[DFT (r2SCAN)] Ti5In3 in No. 65: volume = 19 Å³ per atom
[DFT (r2SCAN)] Ag2SnSbTe4 in No. 10: volume = 28 Å³ per atom
[DFT-PBEsol] TiTaCo in No. 69, +1.5% (010) biaxial strain: volume = 15 Å³ per atom
[r2SCAN+D3(BJ)-ATM] cubic perovskite potassium metaniobate, uniaxial [001] strain of -1%: volume = 13 Å³ per atom; vs measured: unstrained KNbO3 (P4mm): volume 12.98 Å³/atom (diffraction)
[DFT-PBEsol] MgCd2Zn3S6 in No. 156, P3m1 atomic arrangement with 21% mixed pairs: volume = 22 Å³ per atom
[DFT-PBEsol] rock-salt mercury(II) selenide, at p = 3 GPa: volume = 22 Å³ per atom; vs measured: HgSe (F-43m) at ambient pressure: volume 28.15 Å³/atom (diffraction)
[DFT (r2SCAN)] Sc3Cu4 in No. 139: volume = 16 Å³ per atom
[DFT (r2SCAN)] B2 PtAl in Pm-3m: volume = 14 Å³ per atom
[DFT-PBEsol] Mn2Co2Al7 in No. 12, +1% (001) biaxial strain: volume = 13 Å³ per atom
[hybrid DFT (HSE06)] Ti3WCo2Ge3 in No. 38: volume = 14 Å³ per atom
[PET-OMAD-S (machine-learned potential)] Ni3S2 in Cmcm: volume = 12 Å³ per atom; vs measured: Ni3S2 (R32): volume 13.50 Å³/atom (diffraction)
[SevenNet-0 (machine-learned potential)] ordered InAl0.5Ga0.5Se3 in No. 1, uniaxial [001] strain of +0.75%: volume = 28 Å³ per atom
[DFT-PBEsol] ordered MgS0.25Se0.5Te0.25 in No. 21, P-4m2 ordering: volume = 27 Å³ per atom
[DFT (r2SCAN)] Ag2VGaO4 in No. 12: volume = 12 Å³ per atom
[DFT-PBEsol] VCr2CoRh4 in No. 139, at p = 3 GPa (remark: doubtful): volume = 12 Å³ per atom
[DFT (r2SCAN)] ordered NaAlAs0.75P0.25 in No. 1: volume = 23 Å³ per atom
[DFT (LDA)] XeF2 in I4/mmm: volume = 18 Å³ per atom
[DFT-PBEsol] Pt3Pd2Cu in No. 164, at p = 3 GPa: volume = 14 Å³ per atom
[DFT (r2SCAN)] Li2HgSiS3Se in Cm: volume = 21 Å³ per atom
[AM05] CsNa2TaSe4 in No. 121: volume = 33 Å³ per atom
[BLYP] Ir5Co in No. 12, parallel spin configuration (remark: doubtful): volume = 15 Å³ per atom
[DFT (r2SCAN)] Ge5Si4C3 in No. 6: volume = 16 Å³ per atom
[DFT (r2SCAN)] Sc2Ti2BiSb in No. 65: volume = 22 Å³ per atom
[DFT-PBEsol] In2O in Imma: volume = 19 Å³ per atom
[DFT (LDA)] Zn3Se2Te in No. 156: volume = 23 Å³ per atom
[PET-MAD-S 1.6 (machine-learned potential)] Ti3C2Si in No. 194, +2% (10-10) biaxial strain: volume = 12 Å³ per atom; vs measured: unstrained Ti3C2Si (P63/mmc): volume 11.89 Å³/atom (diffraction)
[SevenNet-l3i5 (machine-learned potential)] MgCd2Hg2Te5 in C2/m: volume = 29 Å³ per atom
[PET-OMAD-S (machine-learned potential)] In6N5As in No. 157, uniaxial [11-20] strain of -1.6%: volume = 17 Å³ per atom
[SevenNet-0+D3(BJ) (machine-learned potential)] In4Al2P5As in No. 156: volume = 24 Å³ per atom
[DFT-PBEsol] KFeO6I in No. 149, at p = 5 GPa: volume = 13 Å³ per atom
[r2SCAN+D3(BJ)] SO2 in Aea2 (remark: doubtful): volume = 17 Å³ per atom; vs measured: volume 18.45 Å³/atom (143 K, diffraction)
[hybrid DFT (HSE06)] CaBi2O6 in P-31m, +1% biaxial strain in the (10-10) plane: volume = 15 Å³ per atom